ordered Al0.25In0.25Ga0.5As (P-4m2), ε = -2.25% along [110], all other strain components zero; HSE06@PBE; calculated Eg 1.2 eV
TiSi2C3 (P3m1); LDA; calculated Eg 0.0 eV
BaAgTeF (P4/nmm); PBE0; calculated Eg 3.2 eV
MgZn2S3 (P3m1); GW (G0W0 from PBEsol); calculated Eg 3.5 eV
ScNbGe2 (Amm2); PBE; calculated Eg 0.0 eV
half-Heusler MgCuSb; HSEsol; calculated Eg 0.0 eV
ordered Ga0.25Al0.75N (Pmm2); PBE; calculated Eg 3.2 eV; vs experiment: Ga0.25Al0.75N (alloy, wurtzite, P63mc): band gap = 5.25 eV (film, 300 K, deep-UV photoluminescence)
VHfTaC3 (P3m1), +1% (0001) biaxial strain; PBE; calculated Eg 0.0 eV
HfSnS4 (Pmmn); PBEsol; calculated Eg 0.8 eV
LiAuTe (Fddd); HSE06@PBE; calculated Eg 1.8 eV
α-quartz GeO2 (P3121); HSEsol; calculated Eg 5.0 eV; vs experiment: band gap = 6.6 eV (hexagonal, quartz type)
SbI3Cl8 (P-1), -0.5% uniaxial strain parallel to [100]; HSE06@PBE; calculated Eg 1.8 eV